DFT results

formula	symmetry	case	observed	theory	result
In7GaAs6Sb2	#6	-	-	PET-OMat-S (machine-learned potential)	lowest Γ-point phonon frequency excluding acoustic modes (imaginary reported as negative) 36.46 cm⁻¹
NaCl-type sodium bromide	-	-	electronic permittivity = 2.59, refractive index = 1.6412 (B1, at 589 nm)	DFT-PBEsol	direction-averaged optical dielectric constant 2.939; directionally averaged long-wavelength refractive index 1.714; double refraction (n_e − n_o) 0.000
Sc2InGaN4	#10	-	-	DFT (LDA)	computed min. direct gap 1.801 eV
Co2Si (dicobalt silicide)	#194	pressure: 16 GPa	Co2Si (Pnma) at ambient pressure: volume = 10.89 Å³/atom (diffraction)	DFT-PBEsol	cell volume per atom 9.7 Å^3/atom
ZnTa2O6	P42/mnm	-	-	DFT-PBEsol	calculated density 8.416 g/cm^3; average distance from each atom to its closest neighbor 1.994 angstrom; cell parameter a 4.747 angstrom; cell parameter along the c axis 9.162 angstrom; average of the 6 shortest interatomic distances from the Zn site 2.108 angstrom
HfGe3Si2N8	Pm	-	-	DFT-PBEsol	effective mass of electrons 0.34 mₑ
beta-YDS	#12	uniaxially strained by +1% along [001]	-	DFT-r2SCAN	effective mass of electrons 0.54 mₑ
PbSc2SnO6	#123	at the lattice parameters of PbTi2SnO6	-	DFT-PBEsol	average distance from each atom to its closest neighbor 2.100 angstrom; average of the 6 shortest interatomic distances from the Sc site 1.972 angstrom